Computed values

Rb2NaInBr4 [P2/m] by MACE-MPA-0 (machine-learned potential) => modulus of rigidity (Hill average) 6.42 GPa, Young's modulus E in the Hill approximation 16.85 GPa, Poisson's ratio (Voigt–Reuss–Hill average) 0.313, speed of sound (longitudinal, polycrystalline) 2.628 km s⁻¹, polycrystalline transverse sound velocity 1.371 km s⁻¹, elastic-constant Debye temperature T_D 135.6 K
CaLaCu [Cmcm] by SevenNet-l3i5 (machine-learned potential) => modulus of rigidity (Hill average) 9.32 GPa, Young's modulus E in the Hill approximation 25.46 GPa, Poisson's ratio (Voigt–Reuss–Hill average) 0.366, speed of sound (longitudinal, polycrystalline) 3.162 km s⁻¹, polycrystalline transverse sound velocity 1.452 km s⁻¹, elastic-constant Debye temperature T_D 156.1 K
ordered Sn₀.₇₅Si₀.₂₅ [P4̄m2] by LAK => volume per atom 32.9 Å^3/atom
TaPd [P4/nmm], +1.6% uniaxial strain along [100], other dimensions held by SevenNet-0 (machine-learned potential) (remark: without LO-TO splitting) => highest-frequency Γ mode without LO–TO splitting 181 cm^-1
Mg₂CdZn₂S₅ [I4̄m2], +3% biaxial strain in the (001) plane, other dimensions held by r2SCAN meta-GGA (remark: without LO-TO splitting) => highest-frequency Γ mode without LO–TO splitting 384 cm^-1
Zn₇Rh₂ [P3̄1m] by DFT (PBEsol) => K_0 127 GPa
Cs₂LiGaCl₆ [P3̄m1] by DFT (PBEsol) => direction-averaged hole mass m_h (harmonic mean) 1.941 mₑ, modulus of rigidity (Hill average) 7.19 GPa, Young's modulus E in the Hill approximation 18.42 GPa, c11 28.58 GPa, c12 9.60 GPa
In5N2AsSb2 [R3m] by HSE06 hybrid DFT => volume per atom 25.0 Å^3/atom
Y₂CrN [R3̄m], -1.5% biaxial strain in the (0001) plane by HSE06 hybrid DFT => density of states within about 0.2 eV of the Fermi energy 0.346 states/eV per atom, spin polarization near E_F 15.65 %, largest on-site spin moment 4.362 Bohr magnetons, strain energy per atom 5.648 meV/atom, direction-averaged in-plane stress σ_ip (positive for tension) -2.890 GPa
Ba4Hf3O10 [I4/mmm], +2.25% shear strain between [100] and [001] by HSE06 hybrid DFT => frequency of the lowest Γ-point optical mode (negative values denote imaginary frequencies) 52.26 cm^-1
Lu₄N₂S₂Se [C2/m] by optB88-vdW (remark: doubtful: it includes the strain energy of another functional's geometry) => ΔH_f -2.04 eV per atom
Cs₂Ga₂Br₃Cl₃ [P1] by DFT (PBEsol) => electron band mass 0.92 mₑ
BaSr2S3 [Immm] by BLYP => volume per atom 32.7 Å^3/atom
MoPd₆Al [P4/mmm] by HSE06 hybrid DFT => ΔH_f -0.43 eV per atom
SrPdAl3 [I4mm], +1.12% shear strain between [001] and [110] by r2SCAN meta-GGA => density of states within about 0.2 eV of the Fermi energy 0.416 states/eV per atom, strain energy per atom 0.337 meV/atom, shearing stress (τ) 0.475 GPa
Mg₂Sn₂P₃As [C2], +2.25% biaxial strain in the (001) plane, other dimensions held by HSE06 hybrid DFT => mean nearest-neighbour distance 2.567 Å, min. As–1NN distance 2.621 Å, longest As bond length in the first coordination shell 2.671 Å
ordered Sn₀.₁₂₅Si₀.₈₇₅ [I4̄2m] by M11 => calculated VBM–CBM gap 4.92 eV
RbNaZn₂Sb₂ [P3̄m1] by PBEsol+D3 (remark: doubtful: it relaxed to a cell whose proportions differ from the given one's by over 8%) => calculated VBM–CBM gap 0.28 eV
Mn3V2O8 [P-1] by r²SCAN+rVV10 => volume per atom 11.8 Å^3/atom; vs measured: Mn3V2O8 (Cmce): volume = 11.99 Å³/atom (diffraction)
Sc6Si2Te3Se [C2] by WC => density of states within about 0.4 eV of the Fermi energy 0.425 states/eV per atom
Sb₄S₅ [P2₁], at 1 GPa by TASK => calculated VBM–CBM gap 1.85 eV
SrPdAg₄ [P6̄m2] by PET-OMAD-S (machine-learned potential) (remark: without LO-TO splitting) => highest-frequency Γ mode without LO–TO splitting 214 cm^-1
CaYCu₂Ga₄ [Amm2] by DFT (PBEsol) => K_0 83 GPa
ZrRh2Cu [P4/mmm] by r2SCAN meta-GGA (remark: without LO-TO splitting) => highest-frequency Γ mode without LO–TO splitting 220 cm^-1